DFT results

Crystal & Space group & Theory & Result & expt. \\
\hline
YAgO2 & P63/mmc & DFT (r2SCAN) & signed distance to the hull of all other phases (positive above) -7 meV per atom & - \\
hexagonal Y(OH)3 & P63/m & r²SCAN+rVV10 & total magnetic moment per atom 0.00 μ_B/atom & - \\
Fe8Sb & R-3 & DFT (r2SCAN) & total magnetic moment per atom 2.32 μ_B/atom & - \\
RbLiSi2O5 & P21212 & DFT (r2SCAN) & ΔEf -2.79 eV/atom & - \\
LaBiIrO6 & Pc & DFT (r2SCAN) & cell volume per atom 14.5 Å3/atom & - \\
SiO2 & Immm & DFT (PBE) & cell volume per atom 22.8 Å3/atom & SiO2 (P3221): volume = 12.56 Å³/atom (298 K, diffraction) \\
ZnFe4S5 & P4/n & DFT (r2SCAN) & cell volume per atom 20.0 Å3/atom & - \\
Lu11Mg2Ni6 & Cm & the learned potential PET-OMATPES, at its own relaxed structure and not DFT's & volume V after geometry optimisation with a machine-learned force field 21.87 Å3/atom; MLIP formation energy (MLIP-relaxed structures) -0.300 eV/atom; machine-learned force field energy above the hull of competing phases at MLFF-optimised geometries 47 meV per atom & - \\
MnPb8O & P3m1 & DFT (r2SCAN) & ΔEf -0.31 eV/atom & - \\
CsRbThBr6 & I-4 & r²SCAN+rVV10 & strongest IR peak position 191 cm⁻¹; maximum IR mode intensity 304 km/mol per formula unit; total integrated infrared absorption intensity per unit volume 1.89 km/mol per Å³; maximum zone-center phonon frequency without the nonanalytic correction 191 cm⁻¹ & - \\
CeScCo4 & F-43m & DFT (PBE) & total magnetic moment per atom 0.00 μ_B/atom & - \\
K3FeO4 & Pnma & r²SCANh & theoretical smallest valence-to-conduction band separation at the same k-point 1.82 eV; ρ_calc 2.95 g/cc & - \\
MgAgAs-type ScAuSn & - & DFT (r2SCAN) & ρ_calc 8.87 g/cc; signed distance to the hull of all other phases (positive above) -165 meV per atom; energy of cohesion 4.39 eV/atom & - \\
gamma-MnO2 & C2/m & DFT (r2SCAN) & largest local moment 2.47 μB; μ_0M_s 0.40 T; energy of the lowest non-ferromagnetic order relative to the ferromagnetic state -50 meV per magnetic atom & MnO2 (P42/mnm): ordered moment = 2.34 μB (for Mn) \\
CsCd3AlTe5 & Cm & hybrid DFT (HSE06) & theoretical energy gap 1.46 eV & - \\
PbPtBr6 & P42/m & hybrid DFT (HSE06) & theoretical smallest valence-to-conduction band separation at the same k-point 2.33 eV & - \\
Sr2NBr & P-3m1 & r²SCAN+rVV10 & cell volume per atom 24.0 Å3/atom & Sr2NBr (R-3m): volume = 24.37 Å³/atom (diffraction) \\
TcN2Cl4 & I4/m & r²SCAN+rVV10 & ΔEf -0.60 eV/atom & - \\
Al2(BO3)F3 & R32 & DFT (r2SCAN) & ρ_calc 3.61 g/cc; signed distance to the hull of all other phases (positive above) 48 meV per atom; energy of cohesion 6.07 eV/atom & - \\
Mn2TlAsTe & P3m1 & hybrid DFT (HSE06) & theoretical smallest valence-to-conduction band separation at the same k-point 1.60 eV & - \\
RbCoO2 & P21 & r²SCAN+U & ΔEf -1.37 eV/atom & - \\
KNbV2O8 & Pnma & r²SCAN+rVV10 & ρ_calc 3.74 g/cc; signed distance to the hull of all other phases (positive above) 20 meV per atom; energy of cohesion 6.02 eV/atom & - \\
MnBr2 & I-42d & r²SCAN+U+rVV10 & largest local moment 4.41 μB; μ_0M_s 0.00 T; energy of the lowest non-ferromagnetic order relative to the ferromagnetic state -39.9 meV per magnetic atom & MnBr2 (CdI2 type, P-3m1): ordered moment = 5 μB (for Mn) \\
Pt5AlSb & P4/mmm & DFT (r2SCAN) & ΔEf -0.46 eV/atom & - \\